| Formula | Space group | Case | Functional | Remark | Result | measured |
|---|---|---|---|---|---|---|
| MgYAuAg | F-43m | (110) surface, 7.3 Å film | SevenNet-0 (machine-learned potential) | - | E_surf 0.79 J m⁻² | - |
| B5N4As | Imm2 | - | r²SCAN | - | unit cell dimension a 2.728 Å; lattice parameter b 13.81 Å; c 3.842 Å | - |
| Ag2TeS2Se | Cmc21 | - | HSE06 | - | calculated energy gap 2.14 eV | - |
| Al8Cu4Zr | C2/m | Cd incorporated on the Al sublattice (Cd_Al) (12-fold site), 1 in 16 | r²SCAN | - | unit cell dimension a 10.00 Å; lattice parameter b 8.704 Å; c 5.089 Å; average distance from the dopant site to its 12 nearest neighbors 2.793 Å; relative change in volume per atom 1.527 % | - |
| CaSeO4 | Cmce | N incorporated on the O sublattice (N_O) (site 1 of 3), 1 in 16 | SevenNet-0 (machine-learned potential) | - | substitutional energy 4.44 eV | - |
| PtRh2Sc3 | P4/mmm | - | PBEsol | - | N(E) within ~0.4 eV of E_F 0.513 states/eV per atom | - |
| BiCuSr (11-20) | P-6m2 | 13.6 Å film | PBEsol | - | E_surf 0.78 J m⁻² | - |
| AgInBaSSe2 | Cmcm | - | rSCAN | doubtful: it includes the strain energy of another functional's geometry | E_f -1.09 eV/atom | - |
| FeSrBa2O6 (100) | I4/m | 5.9 Å film | PBEsol | - | net spin moment 0.21 Bohr magnetons per atom | - |
| WSc6Si7 | P-1 | close pair | PBEsol | doubtful: the average over energy may be far from the value at the Fermi level itself, and can even change the other way | N(E) within ~0.4 eV of E_F 0.485 states/eV per atom | - |
| SnMnNa2Br6 | R3 | - | HSE06 | - | calculated largest gap near E_F 3.557 eV; calculated energy gap between occupied and unoccupied states 3.557 eV; largest atomic spin magnetic moment 4.558 μ_B | - |
| ZrPS | C2/m | - | LDA | - | N(E) within ~0.4 eV of E_F 0.196 states/eV per atom | - |
| MgSO4 (100) | I41/amd | 9.9 Å film | r²SCAN | - | E_surf 0.37 J m⁻² | - |
| GaCo2Ir2Mn2Si | P-4m2 | Al incorporated on the Ga sublattice (Al_Ga), 1 in 4 | PBEsol | - | N(E) within ~0.4 eV of E_F 0.414 states/eV per atom; spin polarisation near the Fermi level 78.61 %; net spin magnetization integrated over the cell 36.02 μ_B; largest atomic spin magnetic moment 3.248 μ_B | - |
| Ca5SrSSe3Te2 | Cm | - | SG4 | - | E_f -1.83 eV/atom | - |
| Mg2SrF6 (11-20) | P-31m | 10.5 Å film | r²SCAN | - | ionization potential (IP) 8.80 eV | - |
| Mo2BaF8 (010) | Immm | 12.5 Å film | BEEF-vdW | not the ground state; doubtful: it includes the strain energy of another functional's geometry | E_surf 0.17 J m⁻² | - |
| NiYP2 | I-4m2 | Te incorporated on the P sublattice (Te_P), 1 in 18 | LDA | - | N(E) within ~0.4 eV of E_F 0.319 states/eV per atom | - |
| delafossite AlAgO2 | R-3m | - | rev-vdW-DF2 | - | calculated largest gap near E_F 1.525 eV; calculated energy gap between occupied and unoccupied states 1.525 eV | band gap 3.2 eV (3-layer polytype, powder, diffuse reflectance) |
| MgHg3STe3 | Amm2 | - | PBEsol+D3 | - | E_f -0.29 eV/atom | - |
| NiCuF6 | R-3 | (11-20) surface, 4.9 Å film | HSEsol | doubtful: this k-mesh is coarse for a metal | E_vac − E_CBM 8.35 eV | - |
| Bi2AuY | P4/mmm | In incorporated on the Bi sublattice (In_Bi), 1 in 16 | PBEsol | - | N(E) within ~0.4 eV of E_F 0.461 states/eV per atom | - |
| Al6P3AsSb2 | Pm | - | HSE06 | - | calculated largest gap near E_F 1.373 eV; calculated energy gap between occupied and unoccupied states 1.373 eV | - |
| Nb8Ni | I4/mmm | (100) surface, 14.3 Å film | PBEsol | - | workfunction 3.76 eV | - |